First-principles data

With PBEsol, we obtain for Zr5NbC2As2 in Amm2 a volume of 16.4 Å³ per atom.
With PBEsol, we obtain for K₂ZrTiO₆ (potassium zirconium titanium oxide) in Cm, #8 (uniaxial strain ∥ [100]: +0.8%) a volume of 13.3 Å³ per atom.
Calculations on YFe₂GeP in I4mm, #107 (uniaxial strain ∥ [110]: +2.4%) with r2SCAN yield a volume of 14.9 Å³ per atom.
Calculations on Fe₅Pt₂PdNi₂ intermetallic in P4/mmm, #123 ((100) plane strained biaxially by +2.4%) with MACE-MPA-0 (machine-learned potential) yield a volume of 13.6 Å³ per atom.
With r2SCAN, we obtain for FeIr7 in Fm-3m a volume of 14.0 Å³ per atom.
Calculations on TiRuAs (titanium ruthenium arsenide) in P-62m, #189 with PBEsol yield a volume of 14.7 Å³ per atom.
With PET-OMat-S (machine-learned potential), we obtain for Mn₃CoGa₄ intermetallic in P4/mmm, #123 ((110) plane strained biaxially by -1%) a volume of 13.0 Å³ per atom.
With SevenNet-0+D3(BJ) (machine-learned potential), we obtain for ordered W₀.₅Mo₀.₅Se₂ in Pm, #6 a volume of 20.1 Å³ per atom.
With PBEsol, we obtain for CoCu₂Ni₂ intermetallic in I4mm, #107 a volume of 10.7 Å³ per atom.
With r2SCAN, we obtain for Ba2Nb5O9 in P4/mmm (+1.5% biaxial strain in the (100) plane) a volume of 13.7 Å³ per atom. Experiment gives unstrained Ba2Nb5O9 (P4/mmm) a volume of 13.29 Å³/atom (diffraction).
With PBEsol, we obtain for NbCoNiAl intermetallic in P4/nmm, #129 a volume of 12.9 Å³ per atom.
With PBEsol, we obtain for Zr₃Nb₃Ir₂ intermetallic in Pmm2, #25 a volume of 17.8 Å³ per atom.
With LDA, we obtain for CuInBr4 in C2/m (-1.2% biaxial strain in the (100) plane) a volume of 24.5 Å³ per atom.
With PET-OMat-S (machine-learned potential), we obtain for KB₃S₅ in P1, #1 a volume of 21.9 Å³ per atom.
With Stillinger-Weber (force field), we obtain for ordered HgSe₀.₈Te₀.₂ in R3m, #160 ((0001) plane strained biaxially by -3%) a volume of 28.2 Å³ per atom.
With r2SCAN+rVV10, we obtain for V₅ReRu₄ intermetallic in P4/mmm, #123 a volume of 13.3 Å³ per atom.
With WC, we obtain for LiHfCoGe in F-43m a volume of 13.3 Å³ per atom.
Calculations on PtAg5 in C2/m with SevenNet-0 (machine-learned potential) yield a volume of 17.6 Å³ per atom.
With MACE-MPA-0 (machine-learned potential), we obtain for OsBi6O12 in R-3 a volume of 15.4 Å³ per atom.
With HSE06, we obtain for NiRhAl₂ intermetallic in Fm-3m, #225 a volume of 12.6 Å³ per atom.
With HSE06, we obtain for ZnSnHg4S2Se4 in Cm a volume of 27.9 Å³ per atom.
Calculations on MgZn₄Se₂Te₃ in R3m, #160 with r2SCAN yield a volume of 27.1 Å³ per atom.
Calculations on AlGa₃TeSeS₂ in P1, #1 (P1-ordered, unlike-pair fraction 0%) with HSE06+D3 yield a volume of 25.0 Å³ per atom.
Calculations on Ta₇W intermetallic in C2/m, #12 with EAM (force field) yield a volume of 17.7 Å³ per atom.